GeSi₄H₂Br in C2/m, no. 12 by r2SCAN+rVV10 => cell volume per atom 21 Å³/atom
SrPd(SO₃)₂ in P1̄, no. 2, (011̄)-oriented surface by r2SCAN+rVV10 => E_vac − E_VBM 7.3 eV
SrCuSbS₃ in Pmn2₁, no. 31 by r2SCAN+rVV10 => shear modulus G 19 GPa, modulus of elasticity in tension 49 GPa
SnTe (tin telluride) in Ama2, no. 40 by HSE06 hybrid DFT => theoretical band gap Eg 0.2 eV; vs experimental value: SnTe (rock salt, Fm-3m): band gap 0.18 eV
TaNbO₅ (tantalum niobium oxide) in Cm, no. 8 by r2SCAN+rVV10 => E_form -3.0 eV/atom
Ni3Cu in I4/mmm by r2SCAN meta-GGA => site magnetic moment (max.) 0.75 μ_B, saturation magnetization 0.52 T, magnitude of the spin polarisation P at the Fermi energy 63 %, E(lowest non-FM order) − E(FM) 55 meV per magnetic atom
rock-salt HfN in Fm-3m, neutral Hf vacancy by r2SCAN meta-GGA => formation energy of a vacancy of the most electropositive element 1.25 eV, change in net spin moment caused by a single vacancy 0.00 μ_B
DyAlO₃ perovskite, O vacancy by the study of a defect in DD-RSH-CAM (with r2SCAN's lattice and size correction) (remark: 4f levels left out) => DD-RSH-CAM depth of the anion-vacancy donor level below the CBM 3.89 eV, DD-RSH-CAM acceptor transition level of the defect relative to the valence band maximum 7.64 eV, depth of the deepest CTL from the closest band edge (DD-RSH-CAM functional) 4.44 eV